| Crystal | Symmetry | Case | Method | Result | expt. |
|---|---|---|---|---|---|
| RbKHgSb | P6_3mc | - | HSE06 | theoretical bandgap 0.00 eV | - |
| CoAuAgIn | I-4m2 | pressure: 3 GPa | PBEsol | mean atomic volume 15.7 Å³/atom | - |
| Mg2PdAl | P4/mmm | - | r²SCAN | formation enthalpy -0.39 eV/atom | - |
| Ba2Co3O5 | Immm | - | r²SCAN | ρ_calc 6.398 g/cm³; mean nearest-neighbor separation 2.110 Å; lattice parameter along the a axis 3.842 Å; cell length b 4.047 Å; length of lattice vector c 17.74 Å; avg. 1NN shell distance (Co site) 2.005 Å | - |
| Ga7P4As3 | R3m | on the lattice of In7P4As3 | r²SCAN | theoretical bandgap 0.00 eV | - |
| Cd4SnTe5 | Imm2 | - | r²SCAN | lattice parameter along the a axis 4.638 Å; cell length b 24.29 Å; length of lattice vector c 6.611 Å; ρ_calc 5.380 g/cm³; mean nearest-neighbor separation 2.861 Å | - |
| Sr4CuAg3Zn2 | Cm | +2% (001) biaxial strain | r2SCAN+D3(BJ) | theoretical bandgap 0.00 eV | - |
| half-Heusler ZrNiSn | F-43m | - | WC | mean atomic volume 18.6 Å³/atom | volume 18.91 Å³/atom (diffraction) |